Calculated properties

With LAK, we obtain for wolframite InTaO$_{4}$ a formation energy per atom of -2.75 eV/atom. With rVV10, we obtain for Sm2Ti2O5S2 [I4/mmm] an a-axis lattice constant of 3.850 angstrom and a c-axis lattice parameter of 23.406 angstrom. As measured, it has a = 3.819, c = 22.964 Å (diffraction). Calculations on inverse spinel CuFe$_{2}$O$_{4}$ [Imma, No. 74] (using the r2SCAN+U-optimized structure) with PBEsol+U (remark: on the structure from r²SCAN+U) yield an optical permittivity ε$_{opt}$ of 7.51. Calculations on Y3Sc2Al3O12 [Ia-3d] with vdW-DF3-opt2 yield a calculated E$_{g}$ of 4.39 eV. In experiments on it, the band gap is 6.0 eV (garnet, 298 K). Calculations on Cd$_{2}$SiO$_{4}$ [Fddd, No. 70] with optB88-vdW yield a formation energy per atom of -2.02 eV/atom. With r2SCAN+U, with Eu²⁺ and U = 5 eV, we obtain for europium boride (EuB$_{6}$) [Pm-3m, No. 221] (at the r²SCAN equilibrium geometry) a calculated E$_{g}$ of 0.00 eV. With r2SCANh, we obtain for rubidium copper chloride (Rb$_{2}$CuCl$_{4}$) [Cmce, No. 64] an a-axis lattice constant of 15.639 angstrom, a lattice constant b of 7.160 angstrom and a c-axis lattice parameter of 7.160 angstrom. As measured, Rb2CuCl4 (Cmce) has a = 15.54 Å (295 K, neutron powder diffraction, on the paper's own axes). Calculations on FeB-type YNi with revPBE+D3 yield a V/N of 19.3 A^3/atom. In experiments on it, the volume is 20.34 Å³/atom (diffraction). Calculations on α-Bi$_{2}$O$_{2}$(SeO$_{3}$) [Aem2, No. 39] with revPBE (remark: of the electrons alone, at long wavelengths) yield a refractive index n of 2.13 and a birefringence of 0.227. Calculations on cubic BaSnO$_{3}$ with B3LYP (remark: of the electrons alone, at long wavelengths) yield a refractive index n of 2.04 and a birefringence of 0.000. As measured, it has a refractive index of 2.07. Calculations on PdCrO2 [R-3m] with r2SCAN+D4 yield a V/N of 11.5 A^3/atom. With BLYP, we obtain for CeCo₃B₂ [P6/mmm] an a-axis lattice constant of 5.119 angstrom and a c-axis lattice parameter of 3.059 angstrom. As measured, it has a = 5.058 Å (298 K). With BLYP, we obtain for rock-salt CrN [Fm-3m, No. 225] (remark: in its own antiferromagnetic order) a total magnetic moment per atom of 0.00 μ_B/atom. With DFT-PBEsol, we obtain for inverse spinel MgFe$_{2}$O$_{4}$ [Imma, No. 74] a formation energy per atom of -1.73 eV/atom. Measurements on MgFe2O4 (alloy, Fd-3m) find a formation enthalpy of -1441 kJ/mol, or -2.134 eV/atom (298.15 K, assessed experimental thermochemistry). Calculations on szomolnokite (FeSO$_{4}$·H$_{2}$O) with PBEsol, Reuss's bound, as under hydrostatic pressure yield a bulk modulus B$_{0}$ of 47 GPa. In experiments on it, the bulk modulus is 45 GPa (high-pressure diffraction). With LDA, Reuss's bound, as under hydrostatic pressure, we obtain for GdFe$_{3}$(BO$_{3}$)$_{4}$ [R32, No. 155] a bulk modulus B$_{0}$ of 172 GPa. With revPBE, we obtain for strontium bismuth oxide (SrBi$_{2}$O$_{6}$) [P-31m, No. 162] a V/N of 17.1 A^3/atom. In experiments on it, the volume is 15.77 Å³/atom (diffraction). With PBE0, we obtain for rhombohedral CrBr$_{3}$ a calculated E$_{g}$ of 3.89 eV. Experiment gives CrBr3 (R-3) an optical gap of 1.68 eV (4.2 K, optical absorption). With vdW-DF-cx, we obtain for chalcostibite CuSbS$_{2}$ a formation energy per atom of -0.29 eV/atom. As measured, it has a formation enthalpy of -126.9 kJ/mol (powder, 298 K, EMF with a Cu+ solid electrolyte). With HSE06+D3, we obtain for tetragonal BaO$_{2}$ [I4/mmm, No. 139] a V/N of 16.0 A^3/atom. Experimentally, it has a volume of 16.52 Å³/atom (diffraction). With r2SCANh, we obtain for CeRhAs [Pnma] a spin moment per Ce atom of 0.95 μ_B. With optB88-vdW, we obtain for thallium cadmium iodide (Tl$_{4}$CdI$_{6}$) [P4/mnc, No. 128] a calculated smallest direct gap of 1.94 eV. In the lab, it shows a band gap of 2.8 eV (direct). With r2SCAN+rVV10, we obtain for indium vanadium oxide (InVO$_{4}$) [Cmcm, No. 63] a bulk modulus B$_{0}$ of 88 GPa. In experiments on InVO4 (Cmcm), the bulk modulus is 69 GPa (CrVO4-type). With vdW-DF2, we obtain for rhenium boride (Re$_{3}$B) [Cmcm, No. 63] a V/N of 13.3 A^3/atom. In the lab, it shows a volume of 12.21 Å³/atom (diffraction). Calculations on thallium bismuth telluride (TlBiTe$_{2}$) [R-3m, No. 166] with DFT-PBEsol yield an a-axis lattice constant of 4.501 angstrom and a c-axis lattice parameter of 23.095 angstrom. In experiments on it, a = 4.526, c = 23.116 Å (CsCl2I type). With B3LYP, we obtain for potassium antimonide (KSb) [P2$_{1}$/c, No. 14] (r2SCAN+rVV10 optimized structure) a calculated smallest direct gap of 1.68 eV. In the lab, it shows a band gap of 0.9 eV. Calculations on chalcopyrite ZnSnAs2 [I-42d] (on the r2SCAN+rVV10 structure) with B3LYP yield a calculated E$_{g}$ of 0.90 eV. In the lab, it shows a band gap of 0.7 eV (polycrystal, thermal gap from Arrhenius slope of high-temperature conductivity). With r2SCAN0, we obtain for lithium gallium selenide (LiGaSe$_{2}$) [Pna2$_{1}$, No. 33] an a-axis lattice constant of 6.846 angstrom, a lattice constant b of 8.247 angstrom and a c-axis lattice parameter of 6.557 angstrom. Experiment gives LiGaSe2 (Pna21) a = 6.832, b = 8.237, c = 6.535 Å (diffraction, on the paper's own axes). With mTASK, we obtain for indium telluride (In$_{2}$Te$_{3}$) [Imm2, No. 44] (r2SCAN+rVV10 optimized structure) a calculated smallest direct gap of 1.51 eV. In the lab, In2Te3 (F-43m) shows a smallest direct gap of 1.14 eV (298 K). With vdW-DF-cx, we obtain for Nd$_{10}$OSe$_{14}$ [I4$_{1}$/acd, No. 142] a formation energy per atom of -2.06 eV/atom. Calculations on stannite-type Cu$_{2}$CdSnSe$_{4}$ with HSEsol yield a calculated smallest direct gap of 0.65 eV. As measured, it has a band gap of 0.94 eV (stannite, 300 K, direct, average or recommended value). With rVV10, we obtain for cerium sulfide (CeS) [Fm-3m, No. 225] (remark: in its own antiferromagnetic order) a total magnetic moment per atom of 0.00 μ_B/atom.